CsHgZn₃As₃ [Pmm2] by DFT-LDA (remark: doubtful: it includes the strain energy of another functional's geometry) -> formation enthalpy -0.17 eV atom⁻¹
ZrPdAuSn [F-43m] by DFT (PBEsol) -> formation enthalpy -0.58 eV atom⁻¹
TaNb5N6 [R32] by DFT-LDA (remark: doubtful: it includes the strain energy of another functional's geometry) -> formation enthalpy -1.57 eV atom⁻¹
Zn2PtAg [P4/mmm] by rev-vdW-DF2 (remark: doubtful: it includes the strain energy of another functional's geometry) -> formation enthalpy -0.27 eV atom⁻¹
Ti₂RuAl₃ [P3m1] by DFT (PBEsol) -> formation enthalpy -0.19 eV atom⁻¹
K₂TlAsI₆ [R3] by MS-PBEl -> formation enthalpy -0.85 eV atom⁻¹
Sc₂Si₂S₇ [C2/m] by r2SCAN meta-GGA -> formation enthalpy -1.25 eV atom⁻¹
HfPbS3Te [P3m1] by RPA@r²SCAN -> formation enthalpy -0.90 eV atom⁻¹
K₂SnH₆ [P3̄m1] by rMS-RPBEl -> formation enthalpy 0.05 eV atom⁻¹
Mg₃PI₃ [Pm] by r2SCAN meta-GGA -> formation enthalpy -1.10 eV atom⁻¹
V₂Co₃ [I4/mmm] by DFT-LDA -> formation enthalpy -0.15 eV atom⁻¹
Fr₂SnCl₄ [I4/mmm] by rMS-RPBEl -> formation enthalpy -1.51 eV atom⁻¹
Mg5ZnS2Se2Te2 [P1] by PET-OMAD-S (machine-learned potential) -> formation enthalpy -1.03 eV atom⁻¹
K₂Li₄BiAs [Pmm2] by MS2 -> formation enthalpy -0.55 eV atom⁻¹
Zn₇S₂Se₂Te₃ [C2/m] by r2SCAN meta-GGA -> formation enthalpy -0.42 eV atom⁻¹
FeCo₂Zn [Fm3̄m] by RPA@PBEsol (remark: doubtful: it includes the strain energy of another functional's geometry) -> formation enthalpy -0.07 eV atom⁻¹
WC-type TaC [P-6m2] by r2SCAN meta-GGA -> formation enthalpy -0.30 eV atom⁻¹; vs experimental value: TaC (Fm-3m): formation enthalpy = -144.1 kJ/mol (compiled thermochemical value)
Ag₂CuSbS₄ [I4̄2m] by MS-B86bl -> formation enthalpy -0.03 eV atom⁻¹
LuRuIn₅ [P4/mmm] by PET-MAD-S 1.6 (machine-learned potential) -> formation enthalpy -0.35 eV atom⁻¹
LaNiZn [P4/nmm] by HSE06 hybrid DFT (remark: doubtful: it includes the strain energy of another functional's geometry) -> formation enthalpy -0.30 eV atom⁻¹
Al₂Se₂S [Cm] by DFT-LDA (remark: doubtful: it includes the strain energy of another functional's geometry) -> formation enthalpy -0.94 eV atom⁻¹
La₄Se₃SAt₄ [Cm] by HSE06+D3(BJ) -> formation enthalpy -2.12 eV atom⁻¹
NiSi₂ [P4/mmm] by DFT (PBEsol) -> formation enthalpy -0.28 eV atom⁻¹; vs experimental value: NiSi2 (Fm-3m): formation enthalpy = -87 kJ/mol
Al2Se3 [R-3m] by optPBE-vdW -> formation enthalpy -0.83 eV atom⁻¹; vs experimental value: Al2Se3 (phase not stated): formation enthalpy = -135 kcal/mol (298 K)